Calculated properties

YTaSb [P4/nmm, no. 129] by r2SCAN+SOC -> average volume per atom 23.2 Å³ per atom
lithium aluminum iodide [I-4, no. 82], -1.5% biaxial strain parallel to (100) by Hartree-Fock+SOC -> average volume per atom 51.0 Å³ per atom
KBaAgVSe4 [I-4] by PET-OMat-S (machine-learned potential) -> average volume per atom 30.0 Å³ per atom
Pt$_4$NbV$_3$ [I4/mmm, no. 139] by DFT-PBEsol -> average volume per atom 14.3 Å³ per atom
TiO2 [Pna21], +1% uniaxial strain along [010] by DFT-PBEsol -> average volume per atom 24.1 Å³ per atom [experiment: unstrained TiO2 (P42/mnm): volume 10.41 Å³/atom (diffraction)]
LaTiNiAs$_2$ [I-4m2, no. 119] by r2SCAN-L -> average volume per atom 19.6 Å³ per atom
Cr$_6$PdPtN$_2$ [Fm-3m, no. 225] by SevenNet-l3i5 (machine-learned potential) -> average volume per atom 11.4 Å³ per atom
famatinite (Cu$_3$SbS$_4$) by PET-OMAD-S (machine-learned potential) -> average volume per atom 18.9 Å³ per atom [experiment: volume 19.49 Å³/atom (diffraction)]
SnHfO$_3$ [Pm-3m, no. 221] by DFT-r2SCAN -> average volume per atom 14.0 Å³ per atom
AlB$_4$N$_5$ [I-4m2, no. 119], uniaxial [110] strain of -1% by GFN1-xTB (tight binding) -> average volume per atom 6.9 Å³ per atom
WRh$_4$ [I4/m, no. 87] by DFT-PBEsol -> average volume per atom 13.9 Å³ per atom
WMoGa [I4mm, no. 107] by vdW-DF3-opt2 -> average volume per atom 15.4 Å³ per atom
Ag$_8$CuNi [Cmmm, no. 65] by EAM (force field) -> average volume per atom 16.2 Å³ per atom
CaTaN$_2$ [R-3m, no. 166] by HISS -> average volume per atom 11.8 Å³ per atom
ZrTi$_2$Se$_3$H$_3$I$_3$ [Cm, no. 8] by HSE06+D3 -> average volume per atom 19.1 Å³ per atom
ordered ZnS$_{0.5}$Se$_{0.5}$ [P3m1, no. 156] by MACE-MPA-0 (machine-learned potential) -> average volume per atom 22.0 Å³ per atom
InGa$_2$Ge [Pmmm, no. 47] by SevenNet-l3i5 (machine-learned potential) -> average volume per atom 21.9 Å³ per atom
Cu$_4$As [I4/m, no. 87], uniaxial [110] strain of +1.2% by DFT-r2SCAN -> average volume per atom 12.5 Å³ per atom
ordered Sb$_{1.5}$P$_{0.5}$As$_2$Al [R3m, no. 160] by DFT-HSE06 -> average volume per atom 29.6 Å³ per atom
Mg2SnGeAs4 [I-4] by DFT-HSE06 -> average volume per atom 26.1 Å³ per atom
PbLaNaSeTe$_2$ [Cmcm, no. 63] by PET-OMAD-S (machine-learned potential) -> average volume per atom 30.1 Å³ per atom
Zn5S2Se3 [R3m] by DFT-PBEsol -> average volume per atom 21.1 Å³ per atom
MgBeSi$_2$As$_4$ [I-4, no. 82] by PET-OMAD-S (machine-learned potential) -> average volume per atom 21.1 Å³ per atom
SrAs2O6 [C2/m] by DFT-r2SCAN -> average volume per atom 12.8 Å³ per atom
KSbS$_2$ [C2/c, no. 15], uniaxial [010] strain of -0.75% by DFT-r2SCAN -> average volume per atom 29.7 Å³ per atom
ordered Mg$_{0.5}$Zn$_{0.5}$PbAs$_2$ [I-4, no. 82] by PET-OMat-S (machine-learned potential) -> average volume per atom 28.9 Å³ per atom
α-trimagnesium diantimonide, uniaxial [0001] strain of +1.5% by PBEsol+D3 -> average volume per atom 25.3 Å³ per atom [experiment: unstrained Mg3Sb2 (P-3m1): volume 26.18 Å³/atom (diffraction)]
caesium lead triiodide [R-3c, no. 167] by DFT-HSE06 -> average volume per atom 50.1 Å³ per atom [experiment: CsPbI3 (Pnma): volume 44.39 Å³/atom (293 K, diffraction)]
LaFe$_2$Si$_2$ [I4/mmm, no. 139] by CHGNet 0.3.0 (machine-learned potential) -> average volume per atom 16.6 Å³ per atom
Bi2O3 [P-421c] by DFT-PBEsol -> average volume per atom 16.9 Å³ per atom [experiment: volume 16.88 Å³/atom (diffraction)]
AgNaSn$_2$I$_6$ [R3, no. 146] by DFT-r2SCAN -> average volume per atom 39.1 Å³ per atom
Ti$_2$Ni [I4/mmm, no. 139] by DFT-PBEsol -> average volume per atom 14.1 Å³ per atom [experiment: Ti2Ni (Fd-3m): volume 15.11 Å³/atom (diffraction)]